- Pt3Ag3Ga (P-6m2): r2SCAN magnetic moment 0.00 μB/atom
- Sr6YAlB6O18 (R-3): r2SCAN+U, at the ground state's structure Ce(III) 5d level depth below EC (est.) 1.27 eV
- TaSbO4 (Pbcn): r2SCAN V/N 14.1 Å³/atom [experiment: TaSbO4 (Pnna): volume = 13.37 Å³/atom (diffraction)]
- Sr2OSe (Pmmn): r2SCAN V/N 24.7 Å³/atom
- thulium hafnate (Tm2Hf2O7) (Ama2): r2SCAN (remark: without LO-TO splitting) highest optical phonon frequency at Γ 828 cm⁻¹
- WTaCN (10-10) surface (P3m1): r2SCAN E_surf 3.40 J/m^2
- Ga7Sc23Pt2O48 (P1): HSE06 V/N 11.4 Å³/atom
- Sc14K4S21 (C2/m): r2SCAN compression modulus 54 GPa
- Al2Re3Mo (P4mm): r2SCAN modulus of elasticity in shear 137 GPa, E 349 GPa
- Ca2Ba3Ge3 (010) surface (Cmcm): r2SCAN work function Φ 2.47 eV
- Pt9As6Te2 (111) surface (Fm-3m): r2SCAN+rVV10 work function Φ 4.54 eV
- AuCoO2 (P6_3/mmc): r2SCAN modulus of elasticity in shear 75 GPa, E 200 GPa
- W3B2C2 (P-6m2): r2SCAN formation energy per atom -0.11 eV/atom
- PtCdO3 (R-3): r2SCAN mass per unit volume 9.49 g cm⁻³, decomposition energy ΔEd (compound minus competing phases) 55 meV per atom, atomization energy per atom 3.95 eV/atom
- lutetium sesquitelluride (Lu2Te3) (R-3m): r2SCAN+D4 calculated band gap 1.28 eV
- alpha-bismuth trioxide: PBEsol mass per unit volume 9.51 g cm⁻³, decomposition energy ΔEd (compound minus competing phases) -56 meV per atom [experiment: density = 9.371 g/cm³ (α (bismite), 298 K, X-ray density)]